formula, space group, case, method, remark, result, experimental value
rhombohedral ordered Mg0.5Hg0.5Se0.5Te0.5, "R3m, rhombohedral", -, PET-OMat-S (machine-learned potential), -, elastic constant C44 12.01 GPa; Poisson's ratio (Hill average) 0.335; longitudinal speed of sound in a polycrystal 3.163 km/s; transverse speed of sound in a polycrystal 1.575 km/s; elastic Debye temperature 165.9 K, -
Ta2W, Fmmm, +0.75% uniaxial strain along [100], DFT-LDA, -, "density of states within about 0.2 eV of the Fermi level 0.866 states/eV per atom; mean Fermi velocity 5.998 10⁵ m/s; energy relative to the unstrained cell 0.720 meV/atom; uniaxial stress, positive in tension 1.887 GPa", -
trigonal Al3P2As, "P3m1, trigonal", -, PBEsol+D3(BJ), -, hole mass (harmonic mean over directions) 0.314 m_e; shear modulus (Hill average) 43.35 GPa; Young's modulus (Hill average) 111.4 GPa; elastic constant C11 153.0 GPa; elastic constant C12 57.51 GPa, -
hexagonal Sc2GaP3, "P-6m2, hexagonal", -, DFT-LDA, -, density of states within about 0.2 eV of the Fermi level 0.245 states/eV per atom, -
tetragonal CrMoO6, "P4mm, tetragonal", -, PET-OMat-S (machine-learned potential), -, volume 15 Å³/atom, -
Sn2GeMgO4, -, "sheet, -0.8% uniaxial strain along a shortest lattice vector", r²SCAN+rVV10, -, calculated band gap 2.7 eV, -
rhombohedral YPt3B, "R-3m, rhombohedral", -, PET-OMat-S (machine-learned potential), -, shear modulus (Hill average) 45.20 GPa; Young's modulus (Hill average) 124.8 GPa; Poisson's ratio (Hill average) 0.380; longitudinal speed of sound in a polycrystal 4.102 km/s; transverse speed of sound in a polycrystal 1.802 km/s; elastic Debye temperature 238.7 K, -
Co3Ni2Si10, C2/m, +2% uniaxial strain along [001], GGA-PBE, -, volume 13 Å³/atom, -
antifluorite Be2C, -, -0.75% uniaxial strain along [111], r²SCAN, -, calculated smallest direct gap 4.581 eV, -
Sn2Si3CGe4, R3m, at 2 GPa, GFN1-xTB (tight binding), -, volume 21 Å³/atom, -
rhombohedral IrAgCd4Al2, "R3m, rhombohedral", on the lattice of IrAgCd4In2, GGA-PBE, -, density of states within about 0.2 eV of the Fermi level 0.360 states/eV per atom, -
orthorhombic TiWSn4, "Fdd2, orthorhombic", +4.5% biaxial strain in the (001) plane, GGA-PBEsol, -, lattice constant a 5.792 Å; lattice constant b 9.985 Å; lattice constant c 18.29 Å; density 8.873 g/cm³; mean distance to the nearest neighbour 2.850 Å; shortest distance from W to its first shell of neighbours 2.806 Å, -
monoclinic ordered Sn0.25Ge0.75S, "Pm, monoclinic", -, DFT-LDA, -, volume 20 Å³/atom, -
orthorhombic LuGaSn, "Imma, orthorhombic", -, LDA (VWN), -, calculated band gap 0.0 eV, -
tetragonal YTaO4, "P-4m2, tetragonal", -, GGA-PBEsol, -, lowest optical phonon at the zone centre (negative if imaginary) -163.2 cm⁻¹; mean electronic relative permittivity 5.922; long-wavelength refractive index (mean over directions) 2.433; birefringence (extraordinary less ordinary index) -0.262, -
tetragonal La2AsO2, "I4/mmm, tetragonal", -, GGA-PBE, doubtful, density of states within about 0.2 eV of the Fermi level 0.230 states/eV per atom, -
tetragonal GdV2Ge2, "I4/mmm, tetragonal", -, LDA (VWN), -, density of states within about 0.2 eV of the Fermi level 0.445 states/eV per atom; spin polarisation near the Fermi level 1.78 %; largest spin moment on one atom 6.950 μB, -
ZnO, -, +1% uniaxial strain along [11-20], HSE06@PBE, -, calculated smallest direct gap 2.428 eV, unstrained ZnO (P63mc): band gap = 3.4 eV (298 K)
TiO2, P3121, -, HSEsol, -, calculated band gap 4.9 eV, "TiO2 (anatase, I41/amd): band gap = 3.2 eV"
cubic NiPt, "Pm-3m, cubic", on the lattice of NiHg, MACE-MPA-0 (machine-learned potential), without LO-TO splitting, top optical phonon 120 cm-1, -
monoclinic Ti2AgCu3Al2, "Pm, monoclinic", -, DFT-LDA, doubtful: it includes the strain energy of another functional's geometry, energy of formation -0.1 eV/atom, -
Cd2In2O5, P-3m1, -, DFT-LDA, doubtful: it includes the strain energy of another functional's geometry, energy of formation -1.6 eV/atom, -
cubic CoSi, "F-43m, cubic", -, GGA-PBEsol, -, energy of formation 0.4 eV/atom, CoSi (P213): formation enthalpy = -100.4 kJ/mol (298 K)
rhombohedral MgAg4Cd2Sn, "R-3m, rhombohedral", -, GGA-PBE, -, lattice constant a 4.801 Å; lattice constant c 24.04 Å; density 8.299 g/cm³; mean distance to the nearest neighbour 2.896 Å, -
cubic ordered Mo0.25W0.75, "Fm-3m, cubic", +2% biaxial strain in the (001) plane, GGA-PBE, "doubtful: the k-mesh, or the interpolation on it, may be too coarse", density of states within about 0.2 eV of the Fermi level 0.519 states/eV per atom; mean Fermi velocity 5.492 10⁵ m/s, -
orthorhombic ordered Sn0.25Ge0.5Si0.25O2, "Pmmm, orthorhombic", -0.75% biaxial strain in the (001) plane, GGA-PBE, -, lattice constant a 2.922 Å; lattice constant b 6.320 Å; lattice constant c 6.442 Å; density 5.864 g/cm³; mean distance to the nearest neighbour 1.880 Å; shortest distance from O to its first shell of neighbours 1.829 Å, -
tetragonal SnSi2, "I4/mmm, tetragonal", -, DFT-LDA, -, volume 19 Å³/atom, -
trigonal CrTiNbN3, "P-3m1, trigonal", +2.4% uniaxial strain along [0001], GGA-PBEsol, -, mean transverse strain -0.765 %, -
tetragonal SrPbTi2O6, "P4/mmm, tetragonal", +2% biaxial strain in the (001) plane, MACE-MPA-0+D3(BJ) (machine-learned potential), -, volume 12 Å³/atom, -
tetragonal AgTlTe2, "I-4m2, tetragonal", -, r²SCAN, -, volume 30 Å³/atom, volume = 29.23 Å³/atom (diffraction)
trigonal ordered Cd0.5Zn0.5Te, "P3m1, trigonal", -, GGA-PBE, -, energy of formation -0.4 eV/atom, -
orthorhombic La2LuAl3O9, "Cmmm, orthorhombic", at 3 GPa, r²SCAN, -, hole mass (harmonic mean over directions) 0.877 m_e, -